Q: What does DFT (PBEsol) give for monoclinic ordered Mg0.25Zn0.75S0.75Se0.25 in Cm, No. 8?
A: The enthalpy of formation is -0.90 eV per atom.

Task: estimate the DFT (PBEsol) result for orthorhombic SbSn in Pmna, No. 53.
Answer: enthalpy of formation 0.03 eV per atom

Task: estimate the r2SCAN meta-GGA result for V6BiSb3 in R3m.
Answer: enthalpy of formation -0.11 eV per atom

Task: estimate the PET-OMat-S+D3(BJ) (machine-learned potential) result for orthorhombic ordered Ta0.5Nb0.5P in Imm2, No. 44.
Answer: enthalpy of formation -1.03 eV per atom

Task: estimate the DFT (PBEsol) result for ScInN2 in C2/m.
Answer: enthalpy of formation -0.96 eV per atom

Task: estimate the r2SCAN meta-GGA result for orthorhombic Al6Co2CuNi3 in Pmm2, No. 25 (remark: doubtful: it includes the strain energy of another functional's geometry).
Answer: enthalpy of formation -0.57 eV per atom

Task: estimate the r2SCAN+D3(BJ)-ATM result for monoclinic Al6MoTi in C2/m, No. 12 (remark: doubtful: it includes the strain energy of another functional's geometry).
Answer: enthalpy of formation -0.41 eV per atom

Q: What does SevenNet-0 (machine-learned potential) give for monoclinic MgSe3Sn4Te2 in Cm, No. 8?
A: The enthalpy of formation is -0.50 eV per atom.

Q: What does DFT (PBE) give for Ti2W3 in C2/m (remark: doubtful: it includes the strain energy of another functional's geometry)?
A: The enthalpy of formation is -0.04 eV per atom.

Q: What does rev-vdW-DF2 give for tetragonal As2S2Te in I41md, No. 109?
A: The enthalpy of formation is -0.03 eV per atom.

Measurements on S2Sn (P-3m1) find a formation enthalpy of -153.6 kJ/mol (hexagonal, 298.15 K).
Task: estimate the DFT-LDA result for 2H-S2Sn in P-3m1, No. 164.
Answer: enthalpy of formation -0.53 eV per atom

Task: estimate the DFT (PBE) result for monoclinic Al3Co2 in C2/m, No. 12 (remark: doubtful: it includes the strain energy of another functional's geometry).
Answer: enthalpy of formation -0.37 eV per atom

Task: estimate the DFT (PBE) result for Al10As2Sb3P5 in Pm (remark: doubtful: it includes the strain energy of another functional's geometry).
Answer: enthalpy of formation -0.43 eV per atom

Q: What does DFT (PBEsol) give for monoclinic Cu2Ni2Ru in C2/m, No. 12?
A: The enthalpy of formation is 0.17 eV per atom.

Q: What does DFT (PBE) give for maslovite (BiPtTe)?
A: The enthalpy of formation is -0.33 eV per atom.

Task: estimate the DFT (PBE) result for trigonal AlLa3O9Ti2 in P-3m1, No. 164.
Answer: enthalpy of formation -3.21 eV per atom

Q: What does MACE-MPA-0 (machine-learned potential) give for MoGeSi in I4mm?
A: The enthalpy of formation is -0.30 eV per atom.

Task: estimate the DFT (PBEsol) result for rhombohedral CoRuSb2Si2 in R3m, No. 160.
Answer: enthalpy of formation -0.13 eV per atom

Q: What does DFT-LDA give for A15 Nb3Ge in Pm-3n?
A: The enthalpy of formation is -0.34 eV per atom.

Task: estimate the MACE-MPA-0+D3(BJ) (machine-learned potential) result for tetragonal ordered Hf0.25Zr0.25Ti0.5O2 in I-4m2, No. 119.
Answer: enthalpy of formation -3.35 eV per atom

When TiO2 (phase not stated) is measured, the formation enthalpy is -944.7 kJ/mol (298 K).
Task: estimate the DFT (PBE) result for TiO2 in P3221.
Answer: enthalpy of formation -3.00 eV per atom

Q: What does DFT (PBEsol) give for cubic Cu2ErY in Fm-3m, No. 225?
A: The enthalpy of formation is -0.24 eV per atom.

Task: estimate the DFT-LDA result for orthorhombic AlInO4Zn in Imma, No. 74.
Answer: enthalpy of formation -2.28 eV per atom

Q: What does r2SCAN meta-GGA give for trigonal ordered Sn0.25Si0.25Ge0.5 in P3m1, No. 156 (remark: doubtful: it includes the strain energy of another functional's geometry)?
A: The enthalpy of formation is 0.10 eV per atom.

Task: estimate the DFT (PBE) result for orthorhombic LaLuO3 in Pnma, No. 62.
Answer: enthalpy of formation -3.58 eV per atom

Q: What does DFT (PBEsol) give for rhombohedral ordered InP0.4As0.2Sb0.4 in R3m, No. 160?
A: The enthalpy of formation is -0.10 eV per atom.

In experiments on InN (P63mc), the formation enthalpy is -4.8 kcal/mol (298 K).
Task: estimate the DFT-LDA result for InN in F-43m.
Answer: enthalpy of formation -0.20 eV per atom

In experiments on GaSb (F-43m), the formation enthalpy is -41.9 kJ/mol.
Task: estimate the DFT-LDA result for cubic GaSb (remark: doubtful: it includes the strain energy of another functional's geometry).
Answer: enthalpy of formation -0.13 eV per atom

When S2W (P63/mmc) is measured, the formation enthalpy is -259.4 kJ/mol, or -0.8962 eV/atom (thermochemical tables).
Task: estimate the MS2 result for hexagonal S2W in P63/mmc, No. 194 (remark: doubtful: it includes the strain energy of another functional's geometry).
Answer: enthalpy of formation -0.84 eV per atom

Q: What does DFT (PBE) give for rhombohedral C5Hf2NbTi2 in R3m, No. 160?
A: The enthalpy of formation is -0.87 eV per atom.

Measurements on BaSi (Cmcm) find a formation enthalpy of -100 kJ/mol (give or take 0.03, by Knudsen effusion).
Q: What does DFT (PBE) give for orthorhombic BaSi in Cmcm, No. 63?
A: The enthalpy of formation is -0.43 eV per atom.

In experiments on AgGaSe2 (I-42d), the formation enthalpy is -239.4 kJ/mol (298 K, EMF).
Q: What does PBEsol+D3 give for chalcopyrite AgGaSe2 (remark: doubtful: it includes the strain energy of another functional's geometry)?
A: The enthalpy of formation is -0.40 eV per atom.